Task: estimate the PBE result for the (11-20) surface of MgHgZn2O4 (P3m1) (5.0 Å film).
Answer: electron affinity 4.42 eV

Task: estimate the PET-OMAD-S (machine-learned potential) result for the (110) facet of cubic InN (F-43m, #216) (3.5 Å thick film).
Answer: surface energy 1.23 J/m2

Q: What does PBE give for the (010) facet of orthorhombic TiGeO4 (Cmmm, #65) (9.6 Å thick film)?
A: The ionization potential is 7.43 eV.

Task: estimate the PET-OMat-S (machine-learned potential) result for Sr4Ca4Sn3Ge (Pm).
Answer: shear modulus (Hill average) 17.87 GPa, Young's modulus (Hill average) 44.28 GPa, highest zone-centre vibration of the computed cell 183.5 cm⁻¹, energy of mixing from SrCaSn and SrCaGe in the Pnma structure 5.085 meV/atom, Poisson's ratio (Hill average) 0.239 and longitudinal speed of sound in a polycrystal 3.705 km/s

Q: What does MACE-MPA-0 (machine-learned potential) give for neutral Se on the S site in cubic Zn4SeS3 (P-43m, #215) (supercell size: 32 atoms, reference: pure elements)?
A: The formation energy is 0.22 eV.

Task: estimate the PBE result for Co4NiSi10 (C2/m).
Answer: lattice constant a 12.60 Å, lattice constant b 3.797 Å and lattice constant c 9.290 Å

Q: What does PBE+D3(BJ) give for rhombohedral BiSbSTe2 (R3m, #160)?
A: The lowest optical phonon at the zone centre (negative if imaginary) is 46.93 cm⁻¹.

Q: What does PBEsol+D3(BJ) give for the (11-20) facet of α-AlH3 (4.5 Å thick film)?
A: The electron affinity is 3.44 eV.

Task: estimate the r2SCAN+D3(BJ) result for substitutional Br on the S site (site 4 of 5) in trigonal Sn2TaS5Se (P3m1, #156) (1 out of 20).
Answer: lattice constant a 3.609 Å, lattice constant c 18.01 Å, mean distance from the doped site to its 3 nearest neighbours 2.831 Å and change in volume per atom 1.811 %

Task: estimate the LDA result for a (100)-cut slab of MoO2 (roughly 9 Å in thickness, outermost O sites occupied by S).
Answer: magnetic moment 0.20 μB/atom

Task: estimate the PET-OMat-S+D3(BJ) (machine-learned potential) result for In2GaAs2Sb (Cm).
Answer: volume 28.6 Å³/atom

Q: What does PBEsol give for TiIrO4 (Cmmm)?
A: The bulk modulus is 261 GPa.

Task: estimate the PBEsol result for the (111) facet of cubic MnBe3 (Pm-3m, #221) (7.4 Å thick film).
Answer: surface energy 2.74 J/m2

Task: estimate the PBE result for the (11-20) surface of TiAlO3 (R-3) (7.4 Å film).
Answer: mean distance to the nearest neighbour 1.859 Å, distance between the film's outermost nuclei 6.650 Å and shortest distance between two atoms 1.793 Å

Q: What does HSE06@PBE give for a (11-20)-cut slab of Al2InN3 (ca. 10 Å thick, in the ordered crystal's own setting, outermost In sites occupied by Y)?
A: The calculated smallest direct gap is 2.516 eV.

Task: estimate the PBE result for neutral Co on the Ti site in tetragonal CoIrTi2 (P4/mmm, #123) (32-site supercell).
Answer: density of states within about 0.4 eV of the Fermi level 0.825 states/eV per atom

Q: What does LDA give for the (001) facet of tetragonal AgZr2 (I4/mmm, #139) (18.2 Å thick film)?
A: The work function is 4.00 eV.

Task: estimate the PBE result for monoclinic InAgHf4 (C2/m, #12).
Answer: lattice constant a 12.10 Å, lattice constant b 3.313 Å, lattice constant c 6.745 Å, density 11.97 g/cm³, mean distance to the nearest neighbour 3.016 Å and β of the conventional cell 106.1 °

Q: What does PET-MAD-S 1.6 (machine-learned potential) give for rhombohedral InBGaAl2P5 (R3m, #160)?
A: The volume is 19.6 Å³/atom.

Task: estimate the PBEsol result for substitutional In on the Sn site (site 1 of 3) in monoclinic Bi2Sn6AuNi (C2, #5) (16.7% In doping).
Answer: lattice constant a 6.496 Å, lattice constant b 11.67 Å, lattice constant c 6.464 Å, mean distance from the doped site to its 7 nearest neighbours 3.038 Å and change in volume per atom -0.555 %

Task: estimate the PBE+D3(BJ) result for a sheet of SiSSe (P3m1) (2 layers).
Answer: mean distance to the nearest neighbour 2.373 Å, height between the outermost atoms 8.651 Å and mean spacing of the layers 5.890 Å

Task: estimate the r2SCAN result for the (010) facet of monoclinic NbSb2 (C2/m, #12) (7.2 Å thick film).
Answer: density of states within about 0.2 eV of the Fermi level 0.568 states/eV per atom

Task: estimate the PBEsol result for Cu substituting for Pt (next to 2 Li and 10 Pt) in LiPt7 (Fm-3m) (1 in 28) (remark: doubtful).
Answer: substitution energy 0.12 eV

Task: estimate the HSE06@PBE result for hexagonal GaP.
Answer: calculated band gap 2.15 eV
Measurements on GaP (wurtzite, P63mc) find a band gap of 2.13 eV (nanostructure, 4 K).